[SG4] MoNb6Pt3W2 (space group No. 71): volume = 16 Å³/atom
[TPSS] beta-Sn (space group I41/amd), +3% uniaxial strain along [110], other dimensions held: density of states within about 0.2 eV of the Fermi level = 0.505 states/eV per atom, mean Fermi velocity = 12.49 10⁵ m/s
[LDA] AsGa2In2N3 (space group No. 156): energy of formation = -0.2 eV/atom
[r2SCAN] ilmenite-type Cl3MnNa, -1.5% biaxial strain in the (11-20) plane: volume = 23 Å³/atom; vs measured: unstrained Cl3MnNa (R-3): volume = 23.36 Å³/atom (diffraction)
[r2SCAN] Hf4PtZn (space group No. 65) (remark: without LO-TO splitting): top optical phonon = 178 cm-1
[PBEsol] AlIn2N3 (space group No. 186): lowest optical phonon at the zone centre (negative if imaginary) = 52.12 cm⁻¹, mean lattice thermal conductivity at 300 K = 54.97 W/(m K), lattice thermal conductivity across the c axis at 300 K = 63.13 W/(m K), lattice thermal conductivity along the c axis at 300 K = 38.64 W/(m K), mean lattice thermal conductivity at 300 K with a single isotope of each element = 55.38 W/(m K)
[r²SCAN+SOC] Ge2Hf6Ni (space group No. 189), +1% uniaxial strain along [0001], other dimensions held: density of states within about 0.2 eV of the Fermi level = 0.837 states/eV per atom, energy relative to the unstrained cell = 0.942 meV/atom, uniaxial stress, positive in tension = 1.630 GPa
[PBEsol] Au5Mo (space group No. 65) (remark: not the ground state): bulk modulus = 175 GPa
[PBEsol] CsH3Pd (space group No. 194): elastic constant C44 = 3.24 GPa, Poisson's ratio (Hill average) = 0.315
[TPSSh] Au2MgSiTe4 (space group I-4): volume = 31 Å³/atom
[M08-HX] rock salt NY: calculated band gap = 3.4 eV; vs measured: band gap = 1.5 eV
[r2SCAN] In4S5Te (space group No. 12): mean distance from the In site to its 6 nearest neighbours = 2.736 Å
[PET-MAD-S 1.6 (machine-learned potential)] AsIn3P2 (space group No. 44) (remark: without LO-TO splitting): top optical phonon = 319 cm-1
[r2SCAN] Ag3NbS4 (space group No. 215): energy of formation = -0.6 eV/atom
[PBEsol] A15 BiNb3: calculated band gap = 0.0 eV; vs measured: band gap = 0 eV (A15, a metal, no gap)
[HSE06] rock-salt HfC (space group Fm-3m), +2% biaxial strain in the (111) plane: calculated band gap = 0.0 eV
[rev-vdW-DF2] PSn (space group No. 12) (remark: doubtful: it includes the strain energy of another functional's geometry): energy of formation = 0.0 eV/atom
[SOGGA] C2Nb2Zr (space group No. 71): density of states within about 0.2 eV of the Fermi level = 0.313 states/eV per atom
[DSH] At2BaH2MgO2 (space group No. 8): calculated smallest direct gap = 4.577 eV
[PBEsol+U+SOC] GdPd2In (space group Fm-3m), -1% biaxial strain in the (001) plane: density of states within about 0.2 eV of the Fermi level = 0.563 states/eV per atom, largest spin moment on one atom = 6.882 μB, largest orbital moment on one atom, in size = 0.002 μB
[r2SCAN] Al3As2GaPSb (space group No. 6): mean electron mass = 0.11 m_e
[PBEsol+DMFT] As2CoRh (space group No. 31): largest lasting moment of a d shell in the paramagnet = 0.219 μB, largest instantaneous moment of a d shell = 1.405 μB, mass enhancement of the quasiparticles = 1.308
[PBEsol] Sr2Ge4Sb3As (space group Cm), on the lattice of Sr2Sn4Sb3As (remark: without LO-TO splitting): top optical phonon = 169 cm-1
[LDA] BrILu2S2 (space group No. 25): volume = 28 Å³/atom